Simulation summary

Calculations on Zr2S3Se (Pm, #6) with HSE06+D3(BJ) (remark: doubtful: it includes the strain energy of another functional's geometry) yield a formation enthalpy of -1.76 eV per atom.

Calculations on BiN2F5 (Immm) (-1.5% biaxial strain in the (100) plane) with G0W0+BSE yield a binding energy Eb of the lowest-energy direct exciton of 3.596 eV, a first bright exciton energy EX of 3.753 eV and a refractive index at 589 nm including excitonic effects of 1.472.

Calculations on Co3Ni (P-6m2, #187) (pressurized to 4 GPa) with GGA-PBEsol yield a density of states within about 0.2 eV of the Fermi energy of 0.964 states/eV per atom, a mean magnitude of the group velocity on the Fermi surface of 3.021 10⁵ m/s, a spin polarisation near the Fermi level of -67.86 %, a largest local magnetic moment (spin contribution) of 1.588 μ_B and a μ_orb of the most magnetic element of 0.065 μ_B.

Calculations on RbNa2Tl3I6 (C2/m) with PET-OMAD-S (machine-learned potential) yield a formation enthalpy of -1.07 eV per atom.

With r²SCAN, we obtain for Ag4CuIn3 (P3m1, #156) ((11-20)-plane biaxial strain: +1.6%, cell clamped out of plane) an avg. NN distance rNN of 2.871 Å, a distance from copper to the closest atom in its first coordination shell of 2.690 Å and a first-shell Cu bond distance (max.) of 2.757 Å.

With GGA-PBEsol, we obtain for MnFe2In3 (P4/mmm, #123) (remark: not the ground state; doubtful) a MAE per atom (> 0 for easy axis) of -0.170 meV per atom and a magnetocrystalline anisotropy energy density (positive for an easy axis) of -1.701 MJ/m³.

Calculations on Zn6NSbBi2 (Fm-3m, #225) with HSE yield a computed band-gap energy of 0.00 eV.

With r²SCAN, we obtain for Rb3TaTe4 (I-43m, #217) (+2.4% (001) biaxial strain) a mh* (harmonic average over directions) of 0.906 m0, a strain energy of 4.200 meV per atom and a ⟨σ∥⟩ (tension positive) of 0.630 GPa.

Calculations on Y4SiO8 (C2/m, #12) with GGA-PBEsol yield an average volume per atom of 13.5 Å³/atom.

Calculations on TiNi5 (F-43m) with r²SCAN yield an average volume per atom of 11.4 Å³/atom.

Calculations on VS2H (R3m) with r2SCAN-L yield a conduction-band effective mass of 1.01 m0.

With GGA-PBEsol, we obtain for Sc3Hf2N4 (R-3m, #166) ([0001] axis strained by +1%, remaining dimensions unchanged) a density of states within about 0.2 eV of the Fermi energy of 0.321 states/eV per atom, a strain energy of 1.248 meV per atom and a σ (uniaxial, tension positive) of 3.005 GPa.

With HSE06+D3(BJ), we obtain for InGa7Te2Se6 (P3m1) (at 6 GPa) a computed band-gap energy of 0.37 eV.

With GGA-PBEsol, we obtain for Ag2AuIn (P4/mmm) (on the lattice of Ni2AuIn) a density of states within about 0.2 eV of the Fermi energy of 0.245 states/eV per atom, a mean magnitude of the group velocity on the Fermi surface of 12.94 10⁵ m/s, a Hill shear modulus of 51.17 GPa, a Young's modulus E in the Hill approximation of 146.4 GPa, an elastic tensor component C11 of 441.0 GPa and an elastic tensor component C12 of 272.6 GPa.

Calculations on SbBN2 (P21/m) with r2SCAN+D3(BJ) yield an average volume per atom of 17.9 Å³/atom.

With TM, we obtain for VPtS3Se (P3m1) (spins alternating (10-10) planes) a density of states within about 0.4 eV of the Fermi energy of 0.420 states/eV per atom and a largest local magnetic moment (spin contribution) of 1.052 μ_B.

With WC, we obtain for HgSnBi2 (Fm-3m) (at 3 GPa) (remark: doubtful) a density of states within about 0.2 eV of the Fermi energy of 0.645 states/eV per atom and a mean magnitude of the group velocity on the Fermi surface of 8.388 10⁵ m/s.

Calculations on Sr2HfIrO6 (C2/m, #12) with HSE (remark: doubtful) yield a computed band-gap energy of 0.26 eV.

With r2SCAN50, we obtain for Sr4Sn3O10 (I4/mmm, #139) (+0.8% (100) biaxial strain) a computed band-gap energy of 6.88 eV.

With HSE, we obtain for C4H14I2CoN2O6 (P21/c, #14) a magnetization M of 0.10 μB per atom.

With HISS, we obtain for In4AlN3As2 (Cm, #8) (with the lattice vectors of In4AlN3P2) a computed band-gap energy of 0.00 eV.

With evGW@r2SCAN, we obtain for C10H16N2O2 (P-1, #2) (pressurized to 0.5 GPa) a computed band-gap energy of 6.01 eV.

With BEEF-vdW, we obtain for tetragonal perovskite SrRuO3 (I4/mcm, #140) (pressurized to 1.5 GPa) a density of states within about 0.2 eV of the Fermi energy of 0.370 states/eV per atom, a spin polarisation near the Fermi level of -57.54 % and a largest local magnetic moment (spin contribution) of 1.402 μ_B. In the lab, SrRuO3 (Pnma) at ambient pressure shows an ordered moment of 1.4 μB (for Ru, neutron powder diffraction).

Calculations on Ti3V3MoCo (R3, #146) with SG4 yield a density of states within about 0.4 eV of the Fermi energy of 1.216 states/eV per atom.

Calculations on BaZrIrAl (F-43m, #216) with GGA-PBEsol yield an average volume per atom of 20.0 Å³/atom.

Calculations on Cu2ZnSnS4 (I-42m) (+1.5% uniaxial strain along [110]) with HSE yield an average volume per atom of 20.2 Å³/atom. Measurements on unstrained Cu2ZnSnS4 (I-4) find a volume of 20.02 Å³/atom (293 K, diffraction).

With HSE, we obtain for AgBGeS4 (I-4, #82) an average volume per atom of 20.0 Å³/atom.

With GAM, we obtain for N (P-1, #2) a conduction-band effective mass of 1.36 m0.

Calculations on C4H12CuN2O4 (P21/c, #14) (pressurized to 0.5 GPa) with HSE06+D3 yield an a-axis lattice constant of 5.338 Å, a unit-cell edge length b of 10.15 Å, a calculated density of 1.927 g/cm3, an avg. NN distance rNN of 1.148 Å, a distance from copper to the closest atom in its first coordination shell of 1.968 Å and a first-shell Cu bond distance (max.) of 2.016 Å. When C4H12CuN2O4 (P21/c) is measured, a = 5.452, b = 10.22, c = 7.518 Å (single crystal, 295 K, single-crystal X-ray diffraction, on the paper's own axes).

Calculations on Ga7AlS8 (P3m1, #156) (+2% (0001) biaxial strain) with HSE06+D3 yield a lattice strain perpendicular to the (0001) planes of -1.038 %.

With evGW@r2SCAN, we obtain for SrCu2O2 (I41/amd, #141) (+1.5% (110) biaxial strain) a computed band-gap energy of 2.94 eV. Measurements on SrCu2O2 (I41/amd) find a band gap of 3.2 eV (p-type).

Calculations on GaAlBSb3 (Cm, #8) with HSE yield a computed band-gap energy of 0.66 eV.